HSE06@PBE gives orthorhombic Al3P2As [No. 25] (+1.2% shear strain between [001] and [100]) a theoretical minimum direct band gap of 2.127 eV. HSE06 hybrid DFT predicts that GaAs has a theoretical minimum direct band gap of 1.011 eV. Measurements on GaAs (F-43m) find a band gap of 1.42 eV (zincblende, 300 K, spectroscopic ellipsometry). GFN1-xTB (tight binding) predicts that trigonal Ti3GeO8 [No. 156] (+2% biaxial strain in the (11-20) plane, other dimensions held) has a theoretical minimum direct band gap of 3.130 eV. r2SCAN meta-GGA gives tetragonal SnHfPb2O6 [No. 107] (on the lattice of Pb2HfTiO6) a theoretical minimum direct band gap of 3.314 eV. r2SCAN+rVV10 gives rhombohedral double perovskite TaBiBa2O6 a theoretical minimum direct band gap of 2.913 eV. Experimentally, TaBiBa2O6 (R-3) has a band gap of 3.2 eV (film, 40 nm, optical absorption). DFT (PBE) gives trigonal ordered AlP0.5As0.5 [No. 156] a theoretical minimum direct band gap of 1.865 eV. GW (G0W0 from PBE) gives trigonal Te a theoretical minimum direct band gap of 0.488 eV. As measured, it has a band gap of 0.34 eV (hexagonal). TPSS gives rutile (TiO2) (+3% biaxial strain in the (110) plane) a theoretical minimum direct band gap of 2.085 eV. In experiments on unstrained TiO2 (rutile, P42/mnm), the smallest direct gap is 3.2 eV. r2SCANh gives cubic TaTl3Se4 [No. 217] a theoretical minimum direct band gap of 2.848 eV. PBE0 gives KLaSn2O6 [P4/mmm] a theoretical minimum direct band gap of 4.357 eV. DFT (PBEsol) gives wurtzite ZnSe [P63mc] (+2% biaxial strain in the (0001) plane) a theoretical minimum direct band gap of 1.162 eV. Experimentally, unstrained ZnSe (wurtzite, P63mc) has a band gap of 2.8 eV. GW (G0W0 from PBE) gives orthorhombic ordered Sn0.5Si0.5O2 [No. 65] (+1.6% biaxial strain in the (100) plane, other dimensions held) a theoretical minimum direct band gap of 3.192 eV. SCAN predicts that CdTe (-1.2% biaxial strain in the (001) plane) has a theoretical minimum direct band gap of 0.996 eV. In the lab, unstrained CdTe (zinc blende, F-43m) shows a band gap of 1.5 eV. HSEsol gives a sheet of BiScSeTe2 (+2.4% uniaxial strain along a shortest lattice vector) a theoretical minimum direct band gap of 1.449 eV. HSE06@PBE gives trigonal MoWSe2Te2 [No. 156] (-2% biaxial strain in the (0001) plane) a theoretical minimum direct band gap of 1.831 eV. HSE06@PBE gives In2GaAlP4 [P3m1] a theoretical minimum direct band gap of 1.356 eV. HSE06 hybrid DFT gives ferroelectric orthorhombic HfO2 (+1.5% biaxial strain in the (001) plane, other dimensions held) a theoretical minimum direct band gap of 6.207 eV. In the lab, unstrained HfO2 (monoclinic, P21/c) shows a smallest direct gap of 5.61 eV (powder, 300 K, diffuse reflectance). HSE06 hybrid DFT predicts that hexagonal AlBNP [No. 187] has a theoretical minimum direct band gap of 0.806 eV. rSCAN predicts that hexagonal CrSi2 [No. 181] (-1.2% uniaxial strain along [0001]) has a theoretical minimum direct band gap of 0.725 eV. When unstrained CrSi2 (P6222) is measured, the smallest direct gap is 0.67 eV (optical absorption). DFT-LDA gives monoclinic Ge4S2SeTe [No. 6] (+1% biaxial strain in the (001) plane) a theoretical minimum direct band gap of 0.788 eV. r2SCAN+rVV10 predicts that orthorhombic PbBr2 [No. 62] has a theoretical minimum direct band gap of 2.926 eV. HSE06@PBE gives a sheet of PtSnS4 (+1% biaxial strain in its plane) a theoretical minimum direct band gap of 2.550 eV. PBE0@PBE predicts that KF [Fm-3m] (+2.4% biaxial strain in the (001) plane, other dimensions held) has a theoretical minimum direct band gap of 8.892 eV. In the lab, unstrained KF (Fm-3m) shows a band gap of 11.0 eV. GW (G0W0 from PBE) predicts that MgO has a theoretical minimum direct band gap of 6.885 eV. When it is measured, the band gap is 8.0 eV (probably optical gap). PBE+D4 gives rhombohedral GaBP2 [No. 160] a theoretical minimum direct band gap of 1.233 eV. HSE06@PBE predicts that monoclinic ordered AlSe0.25S0.75 [No. 6] has a theoretical minimum direct band gap of 2.641 eV. r2SCANh predicts that CrTaO4 [Pmn21] (spins alternating (001) planes) has a theoretical minimum direct band gap of 2.069 eV and a largest atomic spin magnetic moment of 2.287 μB. Measurements on CrTaO4 (alloy, P42/mnm) find a band gap of 2.82 eV (UV-vis diffuse reflectance). HSE06@PBE gives GeBi4Te7 [P-3m1] (at 1 GPa) a theoretical minimum direct band gap of 0.587 eV. Measurements on GeBi4Te7 (P-3m1) at ambient pressure find a band gap of 0.21 eV (powder, temperature dependence of resistivity in the intrinsic region). HSE06@PBE predicts that monoclinic ZrO2 [No. 12] has a theoretical minimum direct band gap of 6.628 eV. Experiment gives ZrO2 (monoclinic, P21/c) a smallest direct gap of 5.3 eV (electron energy loss spectroscopy). DFT (PBE) gives orthorhombic ordered In0.8Ga0.2P [No. 44] a theoretical minimum direct band gap of 0.787 eV. When In0.8Ga0.2P (alloy, F-43m) is measured, the band gap is 1.54 eV (single crystal, 300 K, direct, absorption). PBE+U predicts that orthorhombic ordered Si0.5Ge0.5O2 [No. 65] has a theoretical minimum direct band gap of 2.201 eV. DFT (PBE) gives PbZrO3 [Amm2] (+1% biaxial strain in the (001) plane) a theoretical minimum direct band gap of 2.894 eV.